Compound  Space group  expt.  Method  Result
cubic perovskite VPbO3  -  -  PBE  largest atomic moment 0.39 μB; magnetisation 0.00 T; size of the spin polarisation at Fermi level 0.0 %; lead of parallel spins over the best other order -7 meV per magnetic atom
Li6Mn7O16  C2/m  -  r2SCAN+U  calculated least direct gap 1.36 eV
tetragonal Rh2NpAs2  I4/mmm  -  PBE  net moment 0.00 μB/atom
MnIr3Pt2Cu2  P4mm  -  r2SCAN  volume 13.8 Å³/atom
monoclinic HgB2O4  C2/c  -  r2SCAN  calculated least direct gap 3.65 eV
monoclinic Hg4O2BrF  Pc  -  r2SCAN+D4  net moment 0.00 μB/atom
orthorhombic V4La3O12  Pmm2  -  PBE  net moment 0.01 μB/atom
rhombohedral MnCo3Li2O8  R-3m  -  r2SCAN+U  net moment 0.00 μB/atom
hexagonal MgBaSiO4  P63  -  DD-r2SCANH with spin-orbit coupling  calculated band gap 7.47 eV
cubic OsInBa2O6  Fm-3m  -  r2SCAN  density 8.03 g/cm³; cohesive energy 5.37 eV/atom
hexagonal AlBeB  P-62m  -  PBE  density 2.80 g/cm³; energy above competing phases 100 meV/atom; cohesive energy 4.42 eV/atom; states at Fermi level 0.14 per eV per atom
monoclinic IrSBr5  Cc  -  HSE06  calculated band gap 2.82 eV
monoclinic ZnP2O6  P21  -  DD-r2SCANH with spin-orbit coupling  calculated band gap 10.15 eV
IrSbTe  Pca21  -  r2SCAN  energy of formation -0.48 eV/atom
BeP2O6  C2  BeP2O6 (P21/c): volume 11.51 Å³/atom (diffraction)  PBE0  volume 11.3 Å³/atom
rhombohedral YCsTe2  R-3m  -  HSE06  calculated least direct gap 2.78 eV